## Mn (elemental manganese) (Fm-3m)
LDA results
average volume per atom: 10.1 Å^3/atom
experiment: Mn (I-43m): volume = 12.20 Å³/atom (diffraction)

## L12 NbCo3
PBEsol results
average volume per atom: 11.6 Å^3/atom

## La2AlFeO6 (P4/mmm)
PET-OMat-S (machine-learned potential) results
average volume per atom: 11.2 Å^3/atom

## SnGe2Si7C2 (Cm)
PET-OMat-S (machine-learned potential) results
average volume per atom: 18.0 Å^3/atom

## B3C6PN2 (P1)
PBEsol results
average volume per atom: 6.6 Å^3/atom

## WOS (Cmmm)
PET-MAD-S 1.6 (machine-learned potential) results
average volume per atom: 14.4 Å^3/atom

## CrFeAs2 (Pmc21)
PBEsol results
average volume per atom: 13.4 Å^3/atom

## Mg2ZnSi2GeP6 (Cm)
r2SCAN results
average volume per atom: 20.9 Å^3/atom

## PdTeSe (C2/m)
PBE results
average volume per atom: 22.8 Å^3/atom

## ScAlO3 (scandium orthoaluminate) (R3c)
LDA results
average volume per atom: 9.5 Å^3/atom
experiment: ScAlO3 (Pnma): volume = 9.30 Å³/atom (293 K, diffraction)

## InGa3AsPSb2 (Cm)
r2SCAN+SOC results
average volume per atom: 26.4 Å^3/atom

## Al4Sb3P (P-43m)
PBEsol results
average volume per atom: 26.8 Å^3/atom